Al1 Ge1 Mo1 in P3$_{2}$12 was studied in r²SCAN, where its modulus of rigidity (G) equals 121 GPa and its elastic modulus equals 296 GPa.
Within r²SCAN, N40 Pt1 Si29 in P1 is found to have a compression modulus of 242 GPa.
YTe$_{3}$ (yttrium tritelluride) in Cmcm was studied in r2SCAN+rVV10, where its formation energy equals -1.1 eV per atom.
Within GW (G₀W₀@r2SCAN), CaMg$_{2}$N$_{2}$ (calcium magnesium nitride) in P-3m1 is found to have a theoretical E$_{gap}$ of 3.8 eV. Measurements on CaMg2N2 (P-3m1) find a band gap of 3.2 eV (trigonal P-3m1, powder, 300 K, diffuse reflectance).
Within a search for hops corrected in HSE06 (with a learned potential, which alone relaxed some or all structures), Bi$_{2}$Ti$_{4}$O$_{11}$ (bismuth tetratitanate) in C2/c (ion: O, by: vacancy, directions: 3) (remark: here with no correction for the supercell's size) is found to have a HSE06 hybrid-functional 3D percolation barrier for oxygen vacancy hopping of 1.04 eV.
O8 Sr6 Zr1 in Fm-3m was studied in r²SCAN, where its O vacancy formation energy E$_{vac}$ at the surface equals 5.64 eV.
Within r2SCAN+rVV10, Ba1 Bi2 Na4 in R-3m is found to have a net magnetization of 0.0 μB per atom.
MgAl6O10 in Cm was studied in r²SCAN, where its ρ equals 3.63 g/cm3, its formation energy with respect to competing phases equals 38 meV/atom and its cohesive energy of the solid equals 6.29 eV per atom.